Simulation summary

Formula  Space group  Case  observed  Functional  Remark  Result
In4Se3  Pnnm  -  -  r2SCAN  -  formation energy from the elements -0.6 eV atom⁻¹
YCI  C2/m  -  volume = 24.03 Å³/atom (diffraction)  optB86b-vdW  -  average volume per atom 24 Å^3/atom
C2SiTi3 MAX phase  -  (10-10) surface  C2SiTi3 (P63/mmc): work function = 5.07 eV  r2SCAN+rVV10  -  workfunction 4.1 eV
AuBaP  P63/mmc, No. 194  -  -  G₀W₀@r2SCAN  -  inelastic lifetime τ of 2 eV electrons in the G0W0 approximation 13.9 fs; electron IMFP at 2 eV (G0W0) 6.1 nm; electron IMFP at 5 eV (G0W0) 1.9 nm; G0W0 hole lifetime at 2 eV 12.4 fs; hole IMFP at 2 eV (G0W0) 4.6 nm
Al7La2  P-3m1, No. 164  -  -  r2SCAN  -  average volume per atom 21 Å^3/atom
Zr5Te4  I4/m  -  -  r2SCAN  -  volumetric mass density 7.01 g/cm³; formation energy ΔEcp relative to the most competing phases -20 meV per atom; cohesive energy 5.12 eV atom⁻¹; Fermi-level density of states 0.63 per eV per atom
Mg2Si  Fm-3m  -  thermal conductivity = 7.91 W/(m K)  Boltzmann equation in r2SCAN  -  coherence fraction κC/(κP + κC) at room temperature from r2SCAN BTE calculations 1.04 %; max-to-min anisotropy ratio of the phonon thermal conductivity at room temperature from r²SCAN BTE calculations 1.00; lattice thermal conductivity along the least conductive direction at room temperature (r2SCAN) 12.44 W m⁻¹ K⁻¹; average phonon broadening relative to mode frequency at room temperature from the BTE with the r2SCAN functional 1.39 %; lattice thermal conductivity (κxx + κyy + κzz)/3 at room temperature (r2SCAN, BTE) 12.44 W m⁻¹ K⁻¹
AlF5Rb2  P4/mmm, No. 123  -  -  the Bethe-Salpeter equation for an X-ray absorption spectrum (on r2SCAN's bands)  at one of F's 2 sites  σ_abs at the first F K-edge XAS peak (BSE) 1.69 Mb